compound & symmetry & system & functional & remark & result & expt. \\
\hline
TiMg & R-3m & - & PBE & doubtful & density of states within about 0.2 eV of the Fermi energy 0.841 states/eV per atom & - \\
D019 Ti3Ga & P63/mmc & - & PBEsol & without LO-TO splitting & highest-frequency Γ mode without LO–TO splitting 290 cm⁻¹ & - \\
Al3As2Sb & #119 & - & PBE & without LO-TO splitting & highest-frequency Γ mode without LO–TO splitting 358 cm⁻¹ & - \\
CuAlCl4 & P2/m & - & r2SCAN & doubtful & harmonic mean of the directional hole effective masses 4.947 mₑ & - \\
ordered Ta0.5Nb0.5P & #44 & (010)-plane biaxial strain: -0.5% & LDA & without LO-TO splitting & highest-frequency Γ mode without LO–TO splitting 408 cm⁻¹ & - \\
InBPAs & #160 & - & revPBE+D3 & - & density of states within about 0.2 eV of the Fermi energy 0.216 states/eV per atom; mean Fermi velocity ⟨vF⟩ 4.027 10⁵ m/s & - \\
HfZrCN & #123 & at 3 gigapascals & PET-MAD-S 1.6 (machine-learned potential) & without LO-TO splitting & highest-frequency Γ mode without LO–TO splitting 509 cm⁻¹ & - \\
HfMoN2 & #12 & - & vdW-DF-cx & - & density of states within about 0.2 eV of the Fermi energy 0.238 states/eV per atom & - \\
MgZnW2O8 & P2 & -1.2% uniaxial strain along [001] & PET-OMAD-S+D3(BJ) (machine-learned potential) & - & strain energy per atom 1.002 meV/atom; uniaxial stress σ (positive in tension) -2.515 GPa & - \\
germanium phosphide & - & sheet, +0.75% in-plane biaxial strain & LDA & - & valence band maximum below the vacuum level 5.84 eV & - \\
RuNi & #123 & - & PET-OMat-S (machine-learned potential) & - & volume per atom 12.3 Å3/atom & - \\
ordered W0.5Mo0.5S2 & #187 & (0001)-plane biaxial strain: -1% & mBJ & - & computed band gap 1.05 eV & unstrained W0.5Mo0.5S2 (alloy, P63/mmc): band gap = 1.4 eV (photoluminescence at ambient conditions) \\
Au3CuSn4 & #164 & - & PBEsol & - & E_form -0.20 eV atom⁻¹ & - \\
Sr3ZrHf2O9 & P4/mmm & +3% biaxial strain in the (001) plane, other dimensions held & PBE0@PBE & - & computed minimum direct energy gap 6.242 eV & - \\
Pt3Pd4NiSi8 & #6 & +3% uniaxial deformation along [100] & MACE-MPA-0 (machine-learned potential) & - & volume per atom 14.8 Å3/atom & - \\
BaSr2Ti3O9 & #164 & (11-20)-plane biaxial strain: -1% & PBEsol & - & length of lattice vector a 5.510 angstrom; length of lattice vector c 6.715 angstrom; ρ 5.599 g/cc; mean distance to the closest neighbouring atom 2.102 angstrom; shortest Sr–neighbor distance in the first coordination shell 2.704 angstrom; maximum distance from Sr to its first-shell neighbors 2.789 angstrom & - \\
Ge3Si3P4As2 & - & sheet, +2% in-plane biaxial strain & r²SCAN+D3(BJ) & doubtful & electron affinity 4.00 eV & - \\
RuNiBi2 & #164 & - & vdW-DF-C09 & without LO-TO splitting & highest-frequency Γ mode without LO–TO splitting 192 cm⁻¹ & - \\
hcp silver & - & - & EAM (force field) & - & volume per atom 17.2 Å3/atom & volume = 17.81 Å³/atom (diffraction) \\
GaAlPAs & #160 & - & r2SCAN & - & volume per atom 21.6 Å3/atom & - \\
Hf2ZrTiS8 & #111 & at 5 gigapascals & HSEsol & - & computed minimum direct energy gap 1.374 eV & - \\
Zn2Hg2Se3Te & #6 & - & PBEsol & - & length of lattice vector a 7.006 angstrom; cell parameter along the b axis 4.207 angstrom; length of lattice vector c 7.276 angstrom; ρ 6.941 g/cc; mean distance to the closest neighbouring atom 2.542 angstrom; β angle of the conventional unit cell 90.02 ° & - \\
manganese sulfide & #36 & - & r2SCAN & - & bulk elastic modulus 60 GPa & MnS (Fm-3m): bulk modulus = 72 GPa \\
1T-HfSe2 & P-3m1 & - & PBE+D3(BJ) & - & length of lattice vector a 3.713 angstrom; length of lattice vector c 6.080 angstrom; ρ 7.694 g/cc; mean distance to the closest neighbouring atom 2.666 angstrom; shortest Hf–neighbor distance in the first coordination shell 2.666 angstrom; maximum distance from Hf to its first-shell neighbors 2.666 angstrom & a = 3.741 Å (CdI2 type), density = 7.46 g/cm³ \\
ordered MgS0.875Se0.125 & #156 & - & PBEsol & - & harmonic mean of the directional hole effective masses 0.710 mₑ & - \\
Lu2InGaO6 & #187 & - & HSE06@PBE & - & computed minimum direct energy gap 4.050 eV & - \\
Ga2Al2P3As & #38 & [001]–[010] shear strain: +5.4% & PBEsol & - & mean distance to the closest neighbouring atom 2.358 angstrom; shortest As–neighbor distance in the first coordination shell 2.407 angstrom; maximum distance from As to its first-shell neighbors 2.456 angstrom & - \\
Na6Li2CrO6 & #148 & - & PBE+U & - & net spin moment 0.13 Bohr magnetons per atom & - \\
BaCaZr2O6 & #123 & keeping the SrCaZr2O6 lattice & PBEsol & - & CBM effective mass 0.48 mₑ & - \\
ScTaH2 & #47 & (001)-plane biaxial strain: -1.5% & PBE & - & density of states within about 0.2 eV of the Fermi energy 0.352 states/eV per atom; mean Fermi velocity ⟨vF⟩ 3.604 10⁵ m/s & - \\
Sn3SiC4 & P-43m & +1.2% biaxial strain in the (001) plane & optB86b-vdW & - & strain energy per atom 3.120 meV/atom; mean in-plane stress (negative in compression) 2.835 GPa & - \\
In3GaAsBi3 & #25 & keeping the In3GaAsSb3 lattice & SCAN & doubtful & density of states within about 0.2 eV of the Fermi energy 0.088 states/eV per atom & - \\